First-principles data

Q: What does HSE06+D3 give for olivine-type beryllium aluminate?
A: The εs is 8.
Experimentally, it has a static permittivity of 8.93 (chrysoberyl).

Q: What does DD-r²SCANH with spin-orbit coupling give for Ba2 In1 Se5 Y1 [Cmc2_1, no. 36] (on the r2SCAN+rVV10 structure)?
A: The theoretical band-gap energy is 2.4 eV.
In the lab, it shows a band gap of 2.31 eV (powder, diffuse reflectance).

Task: estimate the evGW0 result for Sn2P2Se6 [P21/c] (on the r2SCAN+rVV10 structure).
Answer: theoretical min. direct gap 2.19 eV
In the lab, it shows a band gap of 1.73 eV (single crystal).

Q: What does vdW-DF-cx give for ThSi2-type barium digermanide?
A: The formation energy is -0.6 eV per atom.

Task: estimate the GGA-PBEsol result for Ir2 Nd1 [Fd-3m, no. 227].
Answer: volume 18 Å³ per atom
Experiment gives it a volume of 18.33 Å³/atom (diffraction).

Q: What does r²SCAN0 give for Ba3 Cl1 O10 P3 [Pca2_1, no. 29]?
A: The theoretical min. direct gap is 8.18 eV.

Q: What does r²SCAN+D3 give for akimotoite (magnesium metasilicate) [R-3, no. 148]?
A: The c33 is 386 GPa, the c44 is 114 GPa and the c66 is 159 GPa.
Experiment gives it a C33 of 368 GPa (single crystal, Brillouin spectroscopy at room conditions), a C44 of 106 GPa (ilmenite structure, 298 K) and a C66 of 152 GPa (ilmenite, single crystal).

Q: What does SCAN give for sodium chlorate [P2_13, no. 198]?
A: The formation energy is -0.8 eV per atom.
In the lab, it shows a formation enthalpy of -86.7 kcal/mol.

Task: estimate the HSE06, corrected for spin-orbit coupling result for chalcopyrite zinc tin arsenide.
Answer: formation energy -0.3 eV per atom
In the lab, it shows a formation enthalpy of -58.6 kJ/mol.

Q: What does r²SCAN+D3 give for cesium tetrachloromercurate [Pnma, no. 62]?
A: The formation energy is -1.7 eV per atom.

Q: What does GGA-PBE give for yttrium indium oxide [P6_3cm, no. 185]?
A: The electronic part of the relative permittivity (εel) is 4.47.

Task: estimate the r²SCAN+D4 result for Co2 Ga1 Ti1 [Fm-3m, no. 225].
Answer: volume 12 Å³ per atom
Experiment gives it a volume of 12.50 Å³/atom (diffraction).